Task: estimate the SevenNet-0+D3(BJ) (machine-learned potential) result for ordered ZnS<sub>0.5</sub>Se<sub>0.25</sub>Te<sub>0.25</sub> (Amm2).
Answer: atomic volume 22 Å3/atom

Task: estimate the r2SCAN result for Sr<sub>2</sub>BaPbTe<sub>4</sub> (strontium barium lead telluride) (P2/m).
Answer: atomic volume 39 Å3/atom

Task: estimate the MS0 result for Sn2CSi5 (Cmm2).
Answer: atomic volume 20 Å3/atom

Task: estimate the PET-OMat-S (machine-learned potential) result for intermetallic Ag<sub>2</sub>CuSn (Pmmm).
Answer: atomic volume 18 Å3/atom

Q: What does r2SCAN give for Ba<sub>2</sub>MgO<sub>3</sub> (barium magnesium oxide) (Immm) (remark: doubtful: two programs disagree under PBEsol)?
A: The atomic volume is 17 Å3/atom.

Q: What does PBEsol0 give for PtGeTe (P2<sub>1</sub>3)?
A: The atomic volume is 20 Å3/atom.

Q: What does MACE-MPA-0 (machine-learned potential) give for intermetallic Ti<sub>2</sub>Rh<sub>2</sub>CoNi<sub>3</sub> (Fmmm)?
A: The atomic volume is 13 Å3/atom.

Task: estimate the PET-OMAD-S (machine-learned potential) result for CaLuS2 (P4/mmm).
Answer: atomic volume 20 Å3/atom

Q: What does HSE06 give for tetragonal Cu<sub>2</sub>HgI<sub>4</sub>?
A: The atomic volume is 34 Å3/atom.
In the lab, Cu2HgI4 (I-42m) shows a volume of 32.45 Å³/atom (diffraction).

Task: estimate the PET-OMat-S (machine-learned potential) result for CuHf<sub>2</sub>As<sub>3</sub> (copper hafnium arsenide) (P-4m2).
Answer: atomic volume 18 Å3/atom

Q: What does PET-OMat-S (machine-learned potential) give for intermetallic TaGa (Cmmm)?
A: The atomic volume is 17 Å3/atom.

Q: What does r2SCAN give for CdZn4STe4 (I-4)?
A: The atomic volume is 28 Å3/atom.

Task: estimate the PBEsol result for BeCu<sub>2</sub>Cl<sub>4</sub> (beryllium copper chloride) (I-42m).
Answer: atomic volume 19 Å3/atom

Q: What does rigid-ion Morse (force field) give for Al<sub>2</sub>O<sub>3</sub> (aluminum oxide) (P6<sub>3</sub>/mmc) (at a pressure of 8 GPa)?
A: The atomic volume is 9 Å3/atom.
Experimentally, Al2O3 (R-3c) at ambient pressure has a volume of 8.47 Å³/atom (diffraction).

Q: What does SOGGA give for Rb<sub>4</sub>HClBr<sub>2</sub> (P2/m) (under uniaxial strain of -3% in the [001] direction)?
A: The atomic volume is 35 Å3/atom.

Task: estimate the r²SCAN+D3(BJ)-ATM result for Y<sub>2</sub>InCu<sub>3</sub>O<sub>6</sub> (yttrium indium copper oxide) (C2/m).
Answer: atomic volume 15 Å3/atom

Task: estimate the N12 result for stannite Cu<sub>2</sub>CdSiTe<sub>4</sub> (I-42m).
Answer: atomic volume 28 Å3/atom

Task: estimate the TM result for intermetallic Ta<sub>3</sub>Pd (Pm-3n).
Answer: atomic volume 17 Å3/atom

Q: What does PBEsol give for Mg6CdO7 (I4/mmm)?
A: The atomic volume is 10 Å3/atom.

Q: What does HSE06 give for Ga2PSb (Cm)?
A: The atomic volume is 24 Å3/atom.

Task: estimate the optPBE-vdW result for ordered SnS<sub>1.5</sub>Se<sub>0.5</sub> (P-3m1).
Answer: atomic volume 25 Å3/atom

Task: estimate the PET-MAD-S 1.6 (machine-learned potential) result for Al<sub>4</sub>CO<sub>4</sub> (Cmc2<sub>1</sub>).
Answer: atomic volume 12 Å3/atom
Measurements on it find a volume of 12.46 Å³/atom (diffraction).

Q: What does Stillinger-Weber (force field) give for wurtzite ZnSe ((11-20) biaxial strain, ε = +2%)?
A: The atomic volume is 23 Å3/atom.
When unstrained ZnSe (P63mc) is measured, the volume is 22.39 Å³/atom (diffraction).

Task: estimate the optB88-vdW result for Mg<sub>2</sub>RuH<sub>6</sub> (magnesium ruthenium hydride) (Fm-3m).
Answer: atomic volume 8 Å3/atom

Task: estimate the r²SCAN+SOC result for ScPt8 (I4/mmm).
Answer: atomic volume 15 Å3/atom

Q: What does r²SCAN+SOC give for ordered CaCuAs<sub>0.5</sub>Sb<sub>0.5</sub> (P-6m2)?
A: The atomic volume is 22 Å3/atom.

Task: estimate the r2SCAN result for ordered Al<sub>0.5</sub>Ga<sub>0.5</sub>SbO<sub>4</sub> (P2) ((001) biaxial strain, ε = +1%).
Answer: atomic volume 10 Å3/atom

Task: estimate the r²SCAN+D3(BJ) result for Sb<sub>2</sub>S<sub>3</sub> (P2<sub>1</sub>/c) ((010) biaxial strain, ε = +0.8%).
Answer: atomic volume 26 Å3/atom
Measurements on unstrained Sb2S3 (Pnma) find a volume of 24.38 Å³/atom (293 K, diffraction).

Q: What does PBEsol+D3 give for cubic antiperovskite Sr<sub>3</sub>SnO (under uniaxial strain of -0.8% in the [001] direction)?
A: The atomic volume is 26 Å3/atom.

Task: estimate the MACE-MPA-0 (machine-learned potential) result for Pb2GaNbO6 (P4/mmm).
Answer: atomic volume 13 Å3/atom

Q: What does r2SCAN give for GeSe2O6 (P21/c) (-0.5% biaxial strain in the (100) plane)?
A: The atomic volume is 14 Å3/atom.

Task: estimate the SevenNet-0 (machine-learned potential) result for ordered Mg<sub>0.75</sub>Cd<sub>0.25</sub>O (P-6m2).
Answer: atomic volume 13 Å3/atom